According to r2SCAN meta-GGA, trigonal InAlNSb (P3m1) has a density of states within about 0.2 eV of the Fermi energy of 0.189 states/eV per atom.

At the PBE+D3(BJ) level, a 2D form of monoclinic In2SeS (Cm) (number of layers: 2) shows an average distance from each atom to its closest neighbor of 2.573 Å, a vertical height h between the lowest and highest atoms of 13.71 Å and a mean interlayer d-spacing of 8.225 Å.

According to r2SCAN meta-GGA, tetragonal Co-Al compound CoAl2 (I4/mmm) has a density of states within about 0.2 eV of the Fermi energy of 0.470 states/eV per atom, a ⟨v_F⟩ of 3.273 10⁵ m/s, a shear modulus (VRH average) of 70.01 GPa, an E_Hill of 183.0 GPa, a C11 of 189.6 GPa and a C12 of 168.0 GPa.

According to DFT (PBEsol), tetragonal titanium niobium oxide TiNbO4 (I-4m2) has a density of states within about 0.2 eV of the Fermi energy of 0.584 states/eV per atom, an electron spin polarization in an energy window around E_F of 71.45 % and a largest atomic spin magnetic moment of 0.531 Bohr magnetons.

According to DFT (PBE), TiV2H4 (I41/a) has a computed bandgap energy of 0.0 eV.

According to DFT (PBEsol), the (11-20) surface of rhombohedral PbCdSeTe (R3m) (film thickness 8.5 Å) has a surface formation energy of 0.3 J/m^2.

According to LDA (VWN), hexagonal BN (P-6m2) has a computed lowest direct bandgap of 4.311 eV. Measurements on BN (hexagonal (layered), P63/mmc) find a smallest direct gap of 6.42 eV (film, 300 K, photocurrent excitation spectroscopy).

According to r2SCAN meta-GGA, rhombohedral InBAsBi (R3m) has a density of states within about 0.4 eV of the Fermi energy of 0.060 states/eV per atom.

According to DFT (PBE), neutral antisite nitrogen on the phosphorus sublattice in monoclinic Ga2Al2N3P (Cm) (32-atom simulation cell) has an average displacement of first-nearest-neighbor atoms away from the defect site of -0.251 Å and a largest atomic shift in the host crystal of 0.331 Å.

At the PBE+D3(BJ) level, Sb substituting for Te (site 3 of 6) in ZrTiSeTe3 (Pm) (8.33% Sb) shows a unit-cell parameter a of 6.469 Å, a lattice parameter b of 3.717 Å, a c lattice constant of 12.75 Å, an average distance from the dopant site to its 3 nearest neighbors of 2.875 Å and a per-atom volume change ΔV/V_0 of -1.038 %.

According to MACE-MPA-0 (machine-learned potential), monoclinic Co-Cu compound CoCu (C2/m) has a shear modulus (VRH average) of 70.10 GPa and an E_Hill of 183.7 GPa.

According to DFT (PBEsol), rock-salt MgSe (Fm-3m) has a computed largest gap near E_F of 1.769 eV and a computed electronic gap between occupied and empty levels of 1.769 eV. Experimentally, MgSe (zincblende, F-43m) has a band gap of 4.0 eV.

According to DFT (PBEsol), substitutional copper on the iron site in tetragonal lithium iron phosphide LiFeP (P4/nmm) (on 1 of 8 sublattice sites) has a substitution energy E_sub of 0.9 eV.

According to DFT (PBE), CoNiSi4 (P4/mmm) has a density of states within about 0.4 eV of the Fermi energy of 0.202 states/eV per atom.

According to optB88-vdW, a 2D form of CdI2-type PtSe2 (number of layers: 4) (remark: doubtful: it includes the strain energy of another functional's geometry) has a cleavage energy of 0.4 J/m^2.

According to DFT (PBE), a 2D form of BiSbTe3 has an ionization potential of 5.1 eV.

According to WC, the (11-20) surface of hexagonal Cd-Pb compound CdPb (P-6m2) (film thickness 5.1 Å) (remark: doubtful: it includes the strain energy of another functional's geometry) has a surface formation energy of 0.4 J/m^2.

According to r2SCAN meta-GGA, the (001) surface of rock-salt RbF (Fm-3m) (film thickness 17.2 Å) has an ionization potential of 6.1 eV.

At the LAK level, Zr2TiNb3 (P-6m2) shows a density of states within about 0.4 eV of the Fermi energy of 1.188 states/eV per atom.

According to PBE+D3(BJ), substitutional scandium on the molybdenum site (site 2 of 2) in hexagonal tungsten molybdenum selenide WMo3Se8 (P-6m2) (on 1 of 9 sublattice sites) has a substitution energy E_sub of -0.1 eV.

At the MACE-MPA-0 (machine-learned potential) level, trigonal Si2CGe (P3m1) (remark: doubtful: it relaxed to a cell whose proportions differ from the given one's by over 8%) shows a V/N of 15 Å3/atom.

According to DFT (PBEsol), the (11-20) surface of trigonal In2PAs (P3m1) (film thickness 6.3 Å) has an E_vac − E_CBM of 4.3 eV.

At the PW91 level, F substituting for N (next to 4 Ta and 2 W) in TaWN2 (Pmm2) (12.5% F) shows a density of states within about 0.4 eV of the Fermi energy of 0.383 states/eV per atom.

At the DFT (PBE) level, MgZnF4 (Cmmm) shows a unit-cell parameter a of 6.702 Å, a lattice parameter b of 6.725 Å and a c lattice constant of 3.134 Å.

According to LAK, monoclinic rhenium tungsten molybdenum oxide ReWMoO9 (P2/m) has a computed bandgap energy of 0.0 eV.

According to DFT-LDA, tetragonal iridium oxide IrO2 (P42/mnm) has a V/N of 10 Å3/atom. In experiments on it, the volume is 10.68 Å³/atom (diffraction).

According to DFT (PBEsol), substitutional magnesium on the tin site in cubic SnSi3Ge4 (P-43m) (on 1 of 4 sublattice sites) has a unit-cell parameter a of 5.673 Å, an average distance from the dopant site to its 4 nearest neighbors of 2.551 Å and a per-atom volume change ΔV/V_0 of -0.160 %.

According to vdW-DF2, chalcopyrite CuGaSe2 has a computed bandgap energy of 0.3 eV. In experiments on CuGaSe2 (I-42d), the band gap is 1.68 eV (chalcopyrite).

According to r2SCAN meta-GGA, the (100) surface of orthorhombic cobalt nickel silicide CoNi2Si6 (Immm) (film thickness 3.8 Å) (remark: doubtful: it includes the strain energy of another functional's geometry) has a surface formation energy of 1.6 J/m^2.

At the DFT (PBE) level, substitutional tin on the gallium site (site 3 of 3) in monoclinic gallium aluminum nitride Ga3AlN4 (Pm) (doped with 16.7% tin) shows a unit-cell parameter a of 5.337 Å, a lattice parameter b of 3.245 Å, a c lattice constant of 5.627 Å, an average distance from the dopant site to its 4 nearest neighbors of 2.133 Å and a per-atom volume change ΔV/V_0 of 6.144 %.

According to rSCAN, the (10-10) surface of lonsdaleite Ge (6.9-Å-thick slab passivated with hydrogen) has an ionization potential of 4.7 eV.

At the PET-OMAD-S (machine-learned potential) level, tetragonal strontium copper antimonide SrCu2Sb2 (P4/nmm) shows a V/N of 22 Å3/atom.